{"compound": "TiRhCo4", "space_group": "F-43m", "system": "neutral Rh-on-Ti antisite, 24-atom cell", "method": "AM05", "DOS within ~0.4 eV of E_F [states/eV per atom]": 1.302, "spin polarization near the Fermi level [%]": -54.07, "total magnetic moment per cell [μ_B]": 26.97, "maximum spin magnetic moment on a single atom [μ_B]": 1.601}
{"compound": "Eu2CN2Cl2", "space_group": "C2/m", "system": "(100) surface, 14.2 Å film", "method": "HSE06 hybrid DFT", "net magnetic moment μ [μB/atom]": 2.00}
{"compound": "CsBr2", "space_group": "I4/mmm", "system": "(110) surface, 3.4 Å film", "method": "HISS+SOC", "computed E_gap [eV]": 3.77}
{"compound": "Sr2Sc2Ag2Te3Se3", "space_group": "Amm2", "method": "GGA-PBEsol", "heat of formation [eV per atom]": -1.24}
{"compound": "Co1 Ge2 Pd1 Si2", "space_group": "#160", "method": "r²SCAN+SOC", "DOS within ~0.4 eV of E_F [states/eV per atom]": 0.241}
{"compound": "In22 Pd3 Sn2 Y6", "space_group": "#1", "system": "close pair", "method": "r²SCAN+SOC", "remark": "doubtful: it includes the strain energy of another functional's geometry", "pair association energy (negative favors association) [eV]": 0.122}
{"compound": "Cs2PbCl2Br2", "space_group": "I4/mmm", "method": "optB88-vdW", "V/N [Å³ per atom]": 39.6}
{"compound": "dicobalt boride", "space_group": "#140", "method": "OFR2", "net magnetic moment μ [μB/atom]": 0.75, "measured": "saturation moment per atom = 0.5222 μB (single crystal, easy-axis spontaneous magnetization from Arrott-Belov plots)"}
{"compound": "Pb4SnSe5", "space_group": "Immm", "system": "(100) surface, 8.6 Å film", "method": "HSE06 hybrid DFT", "computed E_gap [eV]": 1.48}
{"compound": "ordered Ga0.8Al0.2Sb", "space_group": "#82", "method": "r2SCAN meta-GGA", "computed E_gap [eV]": 0.80, "measured": "Ga0.8Al0.2Sb (alloy, F-43m): band gap = 0.94 eV (300 K, cast ingot, p-type 8.6e17 to 2.8e18 cm-3, optical)"}
{"compound": "Ba1 Cr2 O8 Tl2", "space_group": "#166", "system": "neutral vacant Tl site, 26-atom cell", "method": "GGA-PBEsol", "remark": "doubtful", "total magnetic moment per cell [μ_B]": 0.122, "maximum spin magnetic moment on a single atom [μ_B]": 0.043}
{"compound": "Se4 Ti5", "space_group": "#87", "system": "(001) surface plane, 3.4 Å film", "method": "HSE06 hybrid DFT", "remark": "doubtful: the gap is so narrow that the bands may be crossed or inverted", "computed smallest direct gap [eV]": 0.062}
{"compound": "Ta1 Te8 Zr3", "space_group": "#166", "system": "2D form, 1 layer", "method": "r²SCAN+SOC", "remark": "doubtful", "DOS within ~0.2 eV of E_F [states/eV per atom]": 0.374}
{"compound": "LaAs5", "space_group": "P21/m", "system": "P substituting for As (5-fold site), 1 in 30", "method": "PET-MAD-S 1.6 (machine-learned potential)", "ΔE_sub [eV]": 0.06}
{"compound": "pentaniobium trisilicide", "space_group": "#69", "system": "Ir replacing Si (10-fold site), 1 in 12", "method": "r²SCAN+SOC", "remark": "doubtful: it includes the strain energy of another functional's geometry", "ΔE_sub [eV]": 1.15}
{"compound": "Al3 As2 P1", "space_group": "#12", "method": "HSE06 hybrid DFT", "DOS within ~0.4 eV of E_F [states/eV per atom]": 0.269}